First-principles data

According to HISS+SOC, Pt₂ZrSSe₅ [P3m1] (+2.25% strain along [0001], no Poisson relaxation) has a calculated Eg^dir of 1.332 eV.

At the PBE0 level, full-Heusler BiAuSr₂ shows a calculated Eg^dir of 1.149 eV.

At the QSGW level, TlPF₆ [R-3m] shows a calculated Eg^dir of 10.68 eV.

According to HSE06@PBE, MgGeN₂ [R-3m] has a calculated Eg^dir of 4.111 eV. Experiment gives MgGeN2 (Pna21) a band gap of 4.28 eV (film, optical transmittance).

At the DD-PBE0 level, RbSc2Br7 [Cmmm] shows a calculated Eg^dir of 3.709 eV.

At the HSE12 level, PtBe₅ [F-43m] ((001) biaxial strain, ε = -2.4%) shows a calculated Eg^dir of 1.167 eV.

At the HSE06 level, Bi₂RaO₆ [P-31m] shows a calculated Eg^dir of 2.692 eV.

At the HSE06 level, GaAuO₂ [R-3m] (at 10 GPa) shows a calculated Eg^dir of 2.649 eV.

At the WC level, ordered Zr₀.₅Hf₀.₅C [R3m] shows a calculated Eg^dir of 0.357 eV.

At the HSE06 level, Ag2HgGeSSe3 [Cm] shows a calculated Eg^dir of 0.767 eV.

According to HSE12, CdAg₂GeTe₂Se₂ [C2] ((100) biaxial strain, ε = +0.75%) has a calculated Eg^dir of 0.987 eV.

According to ωB97X, Al₂Mg₂Te₄Se [P-3m1] (+1% [1-100] uniaxial strain) has a calculated Eg^dir of 6.064 eV.

At the HSE06 level, ordered Cs₀.₅K₀.₅AsO₂ [C2] shows a calculated Eg^dir of 3.957 eV.

At the M11 level, CuAlTe2 [I-42d] (-2.4% biaxial strain in the (001) plane, other dimensions held) shows a calculated Eg^dir of 6.508 eV. Measurements on unstrained CuAlTe2 (I-42d) find a band gap of 2.06 eV.

According to HSE06, ScLuB₂O₆ [R-3] (+0.5% [0001] uniaxial strain) has a calculated Eg^dir of 6.579 eV, an E_strained − E_unstrained of 0.117 meV atom⁻¹ and a longitudinal stress in uniaxial tension (+) or compression (−) of 0.709 GPa.

According to r2SCAN, CuCNS [P6₃mc] ((10-10) biaxial strain, ε = +0.5%) has a calculated Eg^dir of 2.668 eV. In experiments on CuCNS (rhombohedral beta-CuCNS, R3m), the smallest direct gap is 3.84 eV (film, UV-vis absorption).

At the DD-r²SCANH level, Na₂K₂GeO₄ [C2/m] shows a calculated Eg^dir of 3.590 eV.

According to OFR2, hafnon (HfSiO₄) ((100) biaxial strain, ε = +2%) has a calculated Eg^dir of 5.723 eV.

At the M08-HX level, ordered Ga₀.₂₅Al₀.₇₅Sb₀.₂₅As₀.₇₅ [R3m] (-1.2% [1-100] uniaxial strain) shows a calculated Eg^dir of 3.729 eV.

According to HSE06, AuBaP [I4₁md] (remark: doubtful: the gap is so narrow that the bands may be crossed or inverted) has a calculated Eg^dir of 0.115 eV.

At the HSE06 level, alpha-PbO2-type SiO₂ shows a calculated Eg^dir of 7.863 eV. Experiment gives SiO2 (P42/mnm) an optical gap of 8.75 eV (single crystal, 290 K, optical absorption threshold).

According to GFN1-xTB (tight binding), SnGe₃Si₈ [P3m1] (remark: doubtful: the gap is so narrow that the bands may be crossed or inverted) has a calculated Eg^dir of 0.740 eV.

At the LDA level, monoclinic Cu₂SiS₃ ((001) biaxial strain, ε = +3%) shows a calculated Eg^dir of 1.026 eV. As measured, unstrained Cu2SiS3 (Cc) has a band gap of 2.56 eV (powder).

According to evGW0@r²SCAN, Pb₂CdS₃ [Immm] (under biaxial strain of +1.6% in the (001) plane, other dimensions fixed) has a calculated Eg^dir of 1.834 eV.